Computed values

formula	symmetry	case	method	remark	harmonic mean of the directional hole effective masses [m_e]	lab value
Sb4Se3Te3	C2/m	sheet, 1 layer	r²SCAN+D4	doubtful	0.887	-
CdI2-type MgI2	P-3m1	-	PBE+D3(BJ)	-	0.685	-
Cd<sub>4</sub>H<sub>5</sub>F<sub>3</sub>	P-43m	-	PBEsol	-	0.400	-
GaTeCl	Pnnm	two-dimensional structure, 2-layer	PBE+D3	-	0.320	-
La2YScO6	Cm	-	r2SCAN	-	2.087	-
Ga<sub>2</sub>TeSe	R3m	two-dimensional structure, 1 monolayer	LDA	-	0.182	-
SrCa<sub>3</sub>O<sub>4</sub>	C2/m	-	PBE+D3	-	0.841	-
AgAuAs<sub>2</sub>O<sub>6</sub>	C2/c	-	PBE	doubtful	2.983	-
HfGeO<sub>4</sub>	C2/m	-	PBE	-	2.340	-
Hf<sub>3</sub>S<sub>4</sub>Se<sub>2</sub>	Cm	two-dimensional structure, 2-layer	vdW-DF-cx	-	0.210	-
SbAs<sub>3</sub>Ta<sub>4</sub>O<sub>16</sub>	P2	-	PBE	doubtful	5.022	-
TlBiF<sub>4</sub>	P-42<sub>1</sub>m	-	mBJ	-	0.972	-
ZnGeSn<sub>2</sub>O<sub>6</sub>	R3	-	r2SCAN	-	1.926	-
SiGeS4O12	P-1	-	PBE	doubtful	3.925	-
2H-WSSe	-	-	LDA	-	0.728	-
BiSb<sub>3</sub>Se<sub>4</sub>Te<sub>2</sub>	Pm	-	PBE+D3(BJ)	doubtful: the gap is so narrow that the bands may be inverted	0.116	-
Sn5ZnO6	Pm	sheet, 2 layers	PBE+D3(BJ)	-	1.568	-
GaS	P63mc	sheet, 2 layers	RPBE+D3	doubtful	4.729	-
TiSiO<sub>4</sub>	Pmc2<sub>1</sub>	-	LDA	doubtful	1.563	-
TiSnSe<sub>4</sub>O<sub>12</sub>	P-1	-	r²SCAN+rVV10	-	2.286	-
Bi<sub>3</sub>SbSe<sub>2</sub>Te<sub>4</sub>	Cm	-	GLLB-SC	-	0.101	-
HfSnMoS<sub>6</sub>	-	two-dimensional structure	PBEsol	doubtful: the gap is so narrow that the bands may be inverted	0.312	-
Ge<sub>4</sub>S<sub>2</sub>SeTe	Pm	two-dimensional structure, 2-layer	LDA	-	0.521	-
α-GeS	-	-	r2SCAN	-	0.495	hole mass = 1.59 m_e (orthorhombic layered, along b, 77 K, ARPES)